Simulation summary

Calculations on a two-dimensional structure of ordered SnS0.5Se1.5 with DFT (r2SCAN) yield a lattice parameter a of 3.796 Å, a unit-cell edge length b of 6.568 Å, a mean nearest-neighbor separation of 2.653 Å and a vertical distance between the top and bottom atoms of 3.182 Å.
Calculations on SnAs4Se7 [P-3m1] (+1.2% uniaxial strain along [11-20]) with B1WC yield a calculated bandgap of 0.7 eV.
Calculations on rutile MgF2 [P42/mnm] (+3% biaxial strain in the (110) plane, other dimensions held) with DFT-PBEsol (remark: without LO-TO splitting) yield a highest-frequency Γ mode without LO–TO splitting of 467 cm⁻¹. When unstrained MgF2 (P42/mnm) is measured, the highest zone-centre phonon is 515 cm⁻¹ (polarized Raman scattering at room temperature).
Calculations on MgSiS3 [C2/c] with hybrid DFT (HSE06) (remark: doubtful: it includes the strain energy of another functional's geometry) yield a formation energy of -1.0 eV atom⁻¹.
Calculations on C8H5ClP4 [P-1] with DFT (LDA) yield a direction-averaged hole mass mh (harmonic mean) of 1.937 m_e.
Calculations on Ba2PdHg3Ga4 [P-4m2] (in the unit cell of Ba2PdAu3Ga4) with HSE12s yield an electronic density of states near the Fermi level (within about 0.2 eV) of 0.325 states/eV per atom.
Calculations on KInCl3 [R3] with PET-MAD-S 1.6+D3(BJ) (machine-learned potential) yield a compression modulus of 20 GPa.
Calculations on CrSiTe3 [R-3] with DFT (LDA) yield a calculated bandgap of 0.5 eV. In experiments on it, the band gap is 0.4 eV (layered rhombohedral R-3, single crystal, 300 K, UV-visible absorption).
With GW (G0W0 from r²SCAN), we obtain for C10H4Cl2N2S [P-1] (at 1.5 GPa) a calculated bandgap of 3.2 eV.
With DFT-PBEsol, we obtain for KAg2PCl6 [R3] (+2% biaxial strain in the (0001) plane) a calculated bandgap of 2.7 eV.
With HSE12, we obtain for Rb2LiScH6 [Fm-3m] a calculated minimum direct band gap of 4.868 eV.
Calculations on C18H12CuS12 [P-1] with LAK (remark: doubtful: it includes the strain energy of another functional's geometry) yield a formation energy of 0.0 eV atom⁻¹.
With hybrid DFT (HSE06), we obtain for CaSnTeO6 [P312] (uniaxially strained by +3% along [1-100]) a lattice parameter a of 5.376 Å, a cell parameter along the c axis of 5.005 Å, a mass per unit volume of 5.181 g/cc, a mean nearest-neighbor separation of 1.994 Å, a shortest bond length from Ca to its first coordination sphere of 2.407 Å and a distance from calcium to the furthest atom in its first coordination sphere of 2.453 Å.
Calculations on MgAu2Ga [Fm-3m] ((001) plane strained biaxially by +0.8%) with mBEEF (remark: doubtful: the k-mesh, or the interpolation on it, may be too coarse) yield an E(ε) − E(0) of 0.174 meV atom⁻¹ and an average in-plane stress (tensile positive) of 0.648 GPa.
With PET-MAD-S 1.6 (machine-learned potential), we obtain for ZrTa7C4 [Pm] a volume of 14 A^3/atom.
Calculations on FePO4 [C2] with mBEEF yield a calculated bandgap of 2.5 eV.
With hybrid DFT (HSE06), we obtain for Rb2NaTa3S9 [P-3m1] a calculated bandgap of 0.0 eV.
With DFT (r2SCAN), we obtain for hollandite TiO2 [I4/m] a volume of 13 A^3/atom. In the lab, TiO2 (P42/mnm) shows a volume of 10.41 Å³/atom (diffraction).
Calculations on CrB-type VB (uniaxially strained by -1.5% along [100]) with SCAN+rVV10 yield a volume of 9 A^3/atom. Experimentally, unstrained VB (Cmcm) has a volume of 9.43 Å³/atom (diffraction).
Calculations on PtTa2Te6 [C2/m] with DFT (r2SCAN) (remark: doubtful: it includes the strain energy of another functional's geometry) yield a formation energy of -0.4 eV atom⁻¹.
Calculations on YAu2GaAl [P4/nmm] ((001) plane strained biaxially by -1.6%) with DFT-PBEsol yield an electronic density of states near the Fermi level (within about 0.2 eV) of 0.484 states/eV per atom and an average in-plane stress (tensile positive) of -0.733 GPa.
With HSE06+D3, we obtain for C6FI2N3O6 [C2] (uniaxially strained by -2% along [001]) a calculated bandgap of 3.1 eV.
With DFT-PBEsol, we obtain for RuTa3 [P21/m] (remark: doubtful: it relaxed to a cell whose proportions differ from the given one's by over 8%) an electronic density of states near the Fermi level (within about 0.2 eV) of 0.607 states/eV per atom.
Calculations on KTlMnSnI6 [R3] (in the unit cell of TlAgMnSnI6) with DFT (r2SCAN) yield a maximum local spin moment of 4.434 μB.
Calculations on AlGa4NP4 [P1] ((001) plane strained biaxially by -0.8%) with DFT (r2SCAN) yield a volume of 18 A^3/atom.
Calculations on Na4KI5 [R-3m] (on the lattice of Na4AgI5) with GW (G0W0 from r²SCAN) yield a calculated bandgap of 6.1 eV.
With DFT-PBEsol, we obtain for laitakarite (Bi4Se3) [R-3m] a volume of 30 A^3/atom. Measurements on it find a volume of 30.08 Å³/atom (diffraction).
Calculations on ordered Hf0.75Zr0.25PdGe [Pm] ((001) plane strained biaxially by -0.5%) with DFT (r2SCAN) yield a volume of 17 A^3/atom.
Calculations on Fe5Ga7 [I4mm] with DFT (r2SCAN) yield a volume of 15 A^3/atom.
With AM05, we obtain for Ti2Nb3Ru5 [P4/mmm] (under +1.5% shear between [001] and [110]) a calculated bandgap of 0.0 eV.
With DFT (r2SCAN), we obtain for Hf6CoGa2 [P-62m] (at 12 GPa) an electronic density of states near the Fermi level (within about 0.2 eV) of 0.957 states/eV per atom.
Calculations on C6H18F2N2Pd [C2/m] with r²SCANh yield a calculated bandgap of 3.7 eV.